Calculated properties

compound & space group & case & functional & remark & result & experiment \\
\hline
SrAu2O4 & I41/a & - & DFT-r2SCAN & - & calculated max. energy gap near EF 1.946 eV; calculated gap between the highest occupied and lowest unoccupied levels 1.946 eV & - \\
titanium orthosilicate (TiSiO4) & C2 & N at the O position (N(O)) (site 5 of 5), dopant: N, 4.17% & DFT (LDA) & - & calculated max. energy gap near EF 2.743 eV; calculated gap between the highest occupied and lowest unoccupied levels 0.109 eV & - \\
ferroelectric lithium niobate & - & neutral Nb vacancy (V(Nb)), 40 atoms per supercell & DFT-PBEsol & - & calculated max. energy gap near EF 2.087 eV; calculated gap between the highest occupied and lowest unoccupied levels 0.000 eV & undoped LiNbO3 (R3c): optical gap 3.81 eV (optical absorption) \\
Na2PtC2 & P-3m1 & neutral Pt vacancy, 30-atom cell & DFT-PBEsol & - & calculated max. energy gap near EF 0.502 eV; calculated gap between the highest occupied and lowest unoccupied levels 0.502 eV & - \\
K2MnS2 & Ibam & As at the S position (As(S)), dopant: As, 12.5% & DFT-PBE & not the ground state & calculated max. energy gap near EF 0.512 eV; calculated gap between the highest occupied and lowest unoccupied levels 0.000 eV & - \\
rock-salt sodium fluoride & - & neutral interstitial Na (Na(i)), 32 atoms per supercell & DFT-HSE06 & doubtful: the moment doesn't fit the electron count, so bands are partly filled on this k-mesh & calculated max. energy gap near EF 7.881 eV; calculated gap between the highest occupied and lowest unoccupied levels 0.000 eV; net μ_spin per cell 0.750 Bohr magnetons; maximum site-projected spin moment 0.036 Bohr magnetons & undoped NaF (Fm-3m): band gap 11.5 eV \\
hexagonal lanthanum oxide & P-3m1 & N at the O position (N(O)) (6-fold site), +1.5% (0001) epitaxial strain, dopant fraction 1/18 & PBE+D3 & - & calculated max. energy gap near EF 2.377 eV; calculated gap between the highest occupied and lowest unoccupied levels 0.302 eV & undoped La2O3 (P-3m1): band gap 5.7 eV \\
B6P & R-3m & neutral B vacancy (next to 5 B and 1 P), 28-atom cell & DFT-r2SCAN & - & calculated max. energy gap near EF 0.659 eV; calculated gap between the highest occupied and lowest unoccupied levels 0.000 eV & undoped B6P (R-3m): band gap 3.3 eV (300 K, indirect) \\
willemite-II Si3N4 & I-43d & Sb substituting for Si, 16.7% Sb & DFT-HSE06 & - & calculated max. energy gap near EF 2.551 eV; calculated gap between the highest occupied and lowest unoccupied levels 0.000 eV & undoped Si3N4 (amorphous): band gap 5.0 eV (298 K) \\
HfZrGe2O8 & I-4m2 & Sb substituting for Ge (site 1 of 2), 1 in 6 & DFT-HSE06 & - & calculated max. energy gap near EF 3.178 eV; calculated gap between the highest occupied and lowest unoccupied levels 0.779 eV; net μ_spin per cell 0.998 Bohr magnetons; maximum site-projected spin moment 0.195 Bohr magnetons & - \\
Ba2SrTi3O9 & Pm & N at the O position (N(O)) (site 1 of 9), dopant: N, 11.1% & DFT-HSE06 & doubtful & calculated max. energy gap near EF 0.489 eV & - \\
S & P3121 & Sb substituting for S, 1 in 27 & PBE0@PBE & doubtful & calculated max. energy gap near EF 2.326 eV & undoped S (native sulfur, Fddd): band gap 2.6 eV (approximate) \\
bismuth sulfoiodide (BiSI) & Pnma & neutral S vacancy (V(S)), 24 atoms per supercell & HSE06@PBE & - & calculated max. energy gap near EF 2.138 eV; calculated gap between the highest occupied and lowest unoccupied levels 2.138 eV & undoped BiSI (Pnma): band gap 1.51 eV (powder, diffuse reflectance) \\
HfTi3O8 & P2/m & Cl substituting for O (site 3 of 4), 12.5% Cl & PBEsol0 & - & calculated max. energy gap near EF 2.489 eV; calculated gap between the highest occupied and lowest unoccupied levels 0.681 eV; net μ_spin per cell 1 Bohr magnetons; maximum site-projected spin moment 0.497 Bohr magnetons & - \\
ordered In0.5Al0.5N & Pna21 & - & DFT-PBE & - & calculated max. energy gap near EF 1.516 eV; calculated gap between the highest occupied and lowest unoccupied levels 1.516 eV & In0.5Al0.5N (alloy, wurtzite, P63mc): optical gap 2.56 eV (film, sputtered on sapphire, degenerate n-type 10^20-10^21 cm-3, Burstein-Moss shifted) \\
moissanite-6H (silicon carbide) & - & Bi at the Si position (Bi(Si)) (site 1 of 3), substitution level 1/24 & GFN1-xTB (tight binding) & - & calculated max. energy gap near EF 2.100 eV; calculated gap between the highest occupied and lowest unoccupied levels 0.000 eV & undoped SiC (α (mainly 6H), P63mc): band gap 2.86 eV (298 K) \\